Calculated properties

* TaPbS₂ in P6₃/mmc, no. 194: PBEsol volume 21.2 Å³/atom
* In2Ga2AlAs5 in Imm2, +2.4% biaxial strain in the (001) plane: PET-MAD-S 1.6 (machine-learned potential) volume 25.6 Å³/atom
* AgCoAl in I4mm, no. 107: PBEsol volume 13.4 Å³/atom
* Mg₄SeTe₃ in P3m1, no. 156, +0.5% biaxial strain in the (0001) plane: PBE volume 32.6 Å³/atom
* CsPt₂Se₃ in R3̄m, no. 166, -1% biaxial strain in the (10-10) plane: LDA volume 26.6 Å³/atom
* MnMoGe₂ in P2₁, no. 4: PBE volume 14.8 Å³/atom
* VZrC₂ in R3̄m, no. 166: PBE volume 10.9 Å³/atom
* rutile SnO2 in P42/mnm: revPBE volume 13.2 Å³/atom [measured: volume 11.91 Å³/atom (diffraction)]
* α-CsPbI₃ in Pm3̄m, no. 221: PBEsol volume 49.1 Å³/atom [measured: CsPbI3 (Pnma): volume 44.51 Å³/atom (295 K, diffraction)]
* ZnGe₂SnTe₅ in P3m1, no. 156: rev-vdW-DF2 volume 27.8 Å³/atom
* ThZr₂O₆ in P3̄1m, no. 162: r²SCAN volume 14.3 Å³/atom
* Sn2ZrTiO6 in P4mm, at 8 GPa: PBEsol volume 12.6 Å³/atom
* Sr2RuNbO6 in P4/mmm, -4.5% biaxial strain in the (001) plane: PBE volume 12.1 Å³/atom
* Pt: GFN1-xTB (tight binding) volume 17.3 Å³/atom [measured: volume 15.09 Å³/atom (diffraction)]
* PbSn₄S₅ in I4/mmm, no. 139: PBE volume 25.9 Å³/atom
* InGa3S4 in P3m1: rev-vdW-DF2 volume 23.0 Å³/atom